compound & symmetry & theory & computed VBM–CBM gap [eV] & experiment \\
\hline
AgCd$_2$AlTe$_4$ & I-42m & DD-RSH-CAM with spin-orbit coupling & 1.92 & - \\
Rb$_2$InGe$_4$As$_7$ & Cm & hybrid DFT (HSE06) & 0.84 & - \\
disodium hexatitanate & C2/m & DD-r2SCANH & 5.33 & band gap 3.5 eV (powder) \\
CuAlTeSe & Cc & an optimally tuned hybrid with spin-orbit coupling & 2.29 & - \\
monoclinic Cu$_2$SiS$_3$ & Cc & hybrid DFT (HSE06) & 2.48 & band gap 2.56 eV (powder) \\
Zn$_5$In$_2$S$_8$ & I-4m2 & hybrid DFT (HSE06) & 2.63 & Zn5In2S8 (hexagonal): band gap 2.84 eV \\
alpha-nitrate of potash & - & hybrid DFT (HSE06) & 4.96 & - \\
SrSn$_2$O$_3$ & Pnma & hybrid DFT (HSE06) & 1.45 & - \\
Al$_2$MoO$_6$ & P4$_2$/mnm & DD-r2SCANH with spin-orbit coupling & 2.76 & - \\
ordered Mg$_{0.5}$Hg$_{0.5}$Se & Pmn2$_1$ & DD-r2SCANH with spin-orbit coupling & 1.60 & - \\
Cu$_2$CdSiTeSe$_3$ & Cm & an optimally tuned hybrid with spin-orbit coupling & 1.47 & - \\
Bi$_3$AsSe$_3$ & R3m & DFT (r2SCAN) & 0.00 & - \\